Calculated properties

AlZr2Se6 (space group P21/m) | r2SCAN+rVV10 | volume 24.8 Å³/atom
Ba2Cu2Se3 (space group C2/m) | r2SCAN | volume 25.6 Å³/atom
AuCrSnTe5 (space group Cmmm) | r2SCAN+rVV10 | volume 26.9 Å³/atom
CuIrO3 (copper iridium oxide) (space group #10) | r2SCAN | volume 10.8 Å³/atom
Ir2B (space group P21/m) | r2SCAN | volume 12.4 Å³/atom
Mo9Si (molybdenum silicide) (space group #115), spin-unpolarized | r2SCAN | volume 15.4 Å³/atom
Ca-Ti-Cu compound Ca3Ti3Cu4 (space group #38) | r2SCAN | volume 22.0 Å³/atom
Mo3O5 (molybdenum oxide) (space group #15) | r2SCAN+U | volume 11.8 Å³/atom
BaTi4Cu2 (space group Cmcm) | r2SCAN | volume 22.3 Å³/atom
CrB2 (chromium boride) (space group #194) | r2SCAN | volume 7.8 Å³/atom; vs measured: CrB2 (P6/mmm): volume = 7.82 Å³/atom (diffraction)
NdRu2O5 (neodymium ruthenium oxide) (space group #55) | r2SCAN | volume 12.1 Å³/atom
V-Co-Zn compound VCo3Zn2 (space group #164) | r2SCAN | volume 11.7 Å³/atom